DFT results

crystal & space group & system & lab value & theory & remark & result \\
\hline
NbTi3Si8 & Pmm2 & - & - & MACE-MPA-0 (machine-learned potential) & - & volume per atom 14.5 Å^3/atom \\
rock-salt sodium chloride & - & -3% uniaxial strain along [111] & unstrained NaCl (Fm-3m): static permittivity 6.2 & PBE+D3 & - & static dielectric constant 6.5 \\
magnesium silicon phosphide & #156 & - & - & DFT (PBE) & - & near-Fermi-level density of states (DOS, window half-width ≈ 0.2 eV) 0.152 states/eV per atom; ⟨v$_{F}$⟩ 2.443 10⁵ m/s \\
Janus SnSSe & P3m1 & - & - & PBE0 & - & computed direct gap E$_{g}$,dir 2.602 eV \\
Ba$_{2}$YGaTe$_{5}$ & #36 & -3.6% uniaxial strain along [001] & unstrained Ba2YGaTe5 (Cmc21): band gap 1.08 eV (powder, diffuse reflectance) & HSE06@PBE & - & computed direct gap E$_{g}$,dir 0.867 eV \\
trigonal tellurium & #152 & - & - & PET-MAD-S 1.6+D3(BJ) (machine-learned potential) & - & min. optical phonon freq. at Γ (imag. as negative) 86.28 1/cm \\
PbSi$_{4}$C$_{5}$ & #160 & +1.2% biaxial strain in the (0001) plane & - & GFN1-xTB (tight binding) & - & volume per atom 12.6 Å^3/atom \\
ordered TiGe$_{0.5}$Si$_{1.5}$ & #5 & -4.5% biaxial strain in the (001) plane & - & DFT (PBEsol) & - & near-Fermi-level density of states (DOS, window half-width ≈ 0.2 eV) 0.376 states/eV per atom; energy relative to the unstrained structure 71.40 meV atom⁻¹; mean biaxial stress (tension positive) -19.26 GPa \\
1T-palladium ditelluride & - & at 3 GPa & - & MACE-MPA-0 (machine-learned potential) & without LO-TO splitting & maximum zone-center phonon frequency (no LO-TO splitting) 162 1/cm \\
clinopyroxene magnesium metagermanate & - & +4.5% uniaxial strain along [001], other dimensions held & - & DFT (PBE) & - & hole conductivity effective mass (directional harmonic mean) 2.250 m₀; energy relative to the unstrained structure 14.67 meV atom⁻¹; uniaxial normal stress (compression negative) 9.370 GPa \\
trichromium silicide & #225 & - & - & DFT (PBE) & doubtful & net spin moment 0.47 μ_B/atom \\
ordered Ge$_{0.75}$Si$_{0.25}$ & #160 & +2.4% shear strain between [0001] and [11-20] & - & DFT (PBEsol) & - & min. optical phonon freq. at Γ (imag. as negative) 64.39 1/cm \\